Compound & Symmetry & System & Functional & Remark & Result & experiment \\
\hline
Cd2SeTe2Zn & Cmc2_1 & (100) surface, 13.2 Å film & PBEsol & - & surface energy 0.27 J/m2 & - \\
Hf4Sb2AsP & P-3m1 & - & r2SCAN+D3(BJ)-ATM & - & density of states within about 0.2 eV of the Fermi level 0.211 states/eV per atom & - \\
Ba6PtS5 & C2/m & Cl substituting for S (site 3 of 3), 1 in 15 & r²SCAN & - & substitution energy 0.39 eV & - \\
Ni4Ti3 & R-3 & substitutional Rh impurity at the Ni site (14-fold site), 1 in 16 & r²SCAN & - & lattice constant a 11.16 Å; lattice constant c 5.039 Å; mean distance from the doped site to its 14 nearest neighbours 2.764 Å; change in volume per atom 0.691 % & - \\
CoHfSi2 & Cmcm & - & PBEsol & - & energy of formation -0.73 eV/atom & - \\
HgMgS2 & Cm & - & N12-SX & - & calculated widest gap near the Fermi level 2.150 eV; calculated gap between filled and empty levels 2.150 eV & - \\
Sc2Cu2Sn & Cmmm & (110) surface, 7.9 Å film & HSE06 & - & calculated band gap 0.00 eV & - \\
AgCu2La8 & C2/m & (110) surface, 5.0 Å film & r²SCAN & - & surface energy 0.81 J/m2 & - \\
Cu2ZnSiS4 & Pmn21 & I substituting for S (site 2 of 3), 1 in 16 & LDA & - & net spin moment of the cell 0.914 μB; largest spin moment on one atom 0.184 μB & - \\
AgRh2Sn2 & P4/mbm & (101) surface, 11.4 Å film & BEEF-vdW & - & density of states within about 0.2 eV of the Fermi level 0.484 states/eV per atom & - \\
PdS4U2 & Fdd2 & neutral S vacancy (4-fold site), 28-atom cell, from the pure elements & PBEsol & - & defect formation energy 3.71 eV & - \\
BiTiZn & - & film with its surfaces parallel to the (001) planes, about 14 Å thick ({001} on the underlying tetragonal axes) & SOGGA & - & calculated band gap 0.00 eV & - \\
Ni2AuSn4 & R-3m & V substituting for Sn (10-fold site), 1 in 16 & PBEsol & - & density of states within about 0.4 eV of the Fermi level 0.436 states/eV per atom; spin polarisation near the Fermi level 6.46 %; net spin moment of the cell 0.736 μB; largest spin moment on one atom 0.712 μB & - \\
C3FLa2NaO9 & P-6m2 & substitutional B impurity at the C site (site 1 of 2), 1 in 9 & r²SCAN & - & calculated widest gap near the Fermi level 4.137 eV; calculated gap between filled and empty levels 0.303 eV & - \\
GeN2Ti4 & Cmcm & substitutional In impurity at the Ge site, 1 in 6 & r²SCAN & - & lattice constant a 3.177 Å; lattice constant b 10.27 Å; lattice constant c 10.69 Å; mean distance from the doped site to its 6 nearest neighbours 2.667 Å; change in volume per atom 1.260 % & - \\
AgPdZr & I4mm & - & LDA & doubtful: it includes the strain energy of another functional's geometry & energy of formation -0.48 eV/atom & - \\
Ag2Pt & P2/m & (100) surface, 20.8 Å film & PBEsol & - & surface energy 1.20 J/m2 & - \\
Sr3SiO & Pnma & - & SG4 & - & calculated widest gap near the Fermi level 0.284 eV; calculated gap between filled and empty levels 0.284 eV & optical gap 0.84 eV (from a Tauc plot for a direct gap, at room temperature, by diffuse reflectance, on a pressed powder) \\
As2BiGa4P & P-4m2 & - & PBEsol & - & volume 24.0 Å³/atom & - \\
Pd5Sn7 & I4mm & In substituting for Sn (site 2 of 3), 1 in 21 & PET-OMAD-S (machine-learned potential) & - & substitution energy -0.09 eV & - \\
Br3RbV & - & film with its surfaces parallel to the (10-10) planes, about 13 Å thick, with K for the outermost Rb & HSE06 & doubtful: this k-mesh is coarse for a metal & ionization energy 4.64 eV & - \\
CLaO & C2/m & - & MACE-MPA-0 (machine-learned potential) & - & volume 17.5 Å³/atom & - \\
AgGaMg2Se4 & I-42m & - & r²SCAN & - & elastic constant C44 24.64 GPa; Poisson's ratio (Hill average) 0.349; longitudinal speed of sound in a polycrystal 4.170 km/s; transverse speed of sound in a polycrystal 2.007 km/s; elastic Debye temperature 228.0 K & - \\
KNOF2 & Pnma & (100) surface, 6.9 Å film & HSE06 & - & calculated band gap 5.14 eV & - \\